Y3NiAl3Ge2 (space group P-62m, hexagonal) | r2SCAN meta-GGA | formation energy from the elements -0.82 eV atom⁻¹
BaAu2Si (space group Pmmn) | HSE06 hybrid DFT (remark: without LO-TO splitting) | top zone-centre optical mode 297 cm⁻¹
MgYAgCu (space group F-43m) | HSE06 hybrid DFT (remark: doubtful: it includes the strain energy of another functional's geometry) | formation energy from the elements -0.24 eV atom⁻¹
Zn2Si (space group Fm-3m, cubic), (001) in-plane biaxial strain of -2% | r²SCAN+D4 | mean atomic volume 16.1 Å³/atom
SnPbGe4 (space group Imm2, orthorhombic), under +2.25% shear between [010] and [100] | PET-OMAD-S (machine-learned potential) (remark: without LO-TO splitting) | top zone-centre optical mode 260 cm⁻¹
NaTaAs2 (space group I-42d, tetragonal) | PET-MAD-S 1.6 (machine-learned potential) | elastic stiffness c11 46.82 GPa | elastic stiffness c12 23.66 GPa | elastic stiffness c13 25.01 GPa | elastic stiffness c33 26.40 GPa | elastic stiffness c44 8.46 GPa
BaCu2GeSe4 (space group I222, orthorhombic) | rev-vdW-DF2 | Hill-averaged shear modulus GH 14.09 GPa | E_VRH 36.70 GPa | Voigt-Reuss-Hill Poisson ratio ν_VRH 0.302 | vL (polycrystal) 3.118 km/s | aggregate shear-wave velocity VS 1.659 km/s | Debye characteristic temperature from elastic data 185.2 K
2H-GaP, (10-10)-plane biaxial strain: +1.5%, cell clamped out of plane | r²SCAN+D3(BJ)-ATM (remark: without LO-TO splitting) | top zone-centre optical mode 363 cm⁻¹; vs lab value: unstrained GaP (F-43m): highest zone-centre phonon 366 cm⁻¹ (300 K, infrared reflectivity)
TaMoN2 (space group Pmma, orthorhombic) | DFT (PBEsol) (remark: without LO-TO splitting) | top zone-centre optical mode 610 cm⁻¹
Ag2GaBSe4 (space group I-4, tetragonal) | DFT (PBEsol) | mean atomic volume 21.4 Å³/atom
Zn2Ni3In (space group R-3m, rhombohedral) | PET-OMat-S (machine-learned potential) | mean atomic volume 14.6 Å³/atom
ZrPbO4 (space group I4_1/a, tetragonal) | HISS | theoretical VBM–CBM gap 3.74 eV
K2ScO6Cl (space group Fm-3m, cubic) | optB88-vdW (remark: doubtful: the gap is so narrow that the bands may be crossed or inverted) | theoretical VBM–CBM gap 0.03 eV
LuHfSbO6 (space group P312, trigonal) | r²SCAN+D3(BJ)-ATM (remark: without LO-TO splitting) | top zone-centre optical mode 682 cm⁻¹
HfAg5 (space group P4/mmm, tetragonal), (001)-plane biaxial strain: +2%, cell clamped out of plane | DFT (PBEsol) (remark: without LO-TO splitting) | top zone-centre optical mode 159 cm⁻¹
SnSi3 (space group P2/m, monoclinic) | HSE06 hybrid DFT | theoretical minimum direct band gap 0.628 eV
HgSnS2 (space group P4/mmm, tetragonal) | r²SCAN+rVV10 | formation energy from the elements -0.35 eV atom⁻¹
BeZn2CdS4 (space group P-42m, tetragonal) | r2SCAN meta-GGA | static k value 8.7
MgHgSi2As3P (space group P1) | r2SCAN meta-GGA | mean atomic volume 23.0 Å³/atom
In3AlP4 (space group Pmm2, orthorhombic), keeping the In3AlAs4 lattice | GW (G0W0 from HSE06) | theoretical minimum direct band gap 1.303 eV; vs lab value: In3AlP4 (alloy, P63mc): band gap 2.05 eV (nanostructure, 300 K, cathodoluminescence)
WMoSn (space group I4/mmm, tetragonal), (001)-plane biaxial strain: +1%, cell clamped out of plane | HSE06 hybrid DFT | theoretical VBM–CBM gap 0.00 eV
NiCu4Sn (space group F-43m, cubic), keeping the AuCu4Sn lattice | HSEsol | DOS within ~0.2 eV of EF 0.477 states/eV per atom
CaTl2I4 (space group C2/m), -3.6% uniaxial strain along [010], other dimensions held | HSE06 hybrid DFT | theoretical VBM–CBM gap 3.01 eV
CdIn2SnO6 (space group R3, rhombohedral), -1.5% uniaxial strain parallel to [1-100] | DFT-LDA | mean atomic volume 12.5 Å³/atom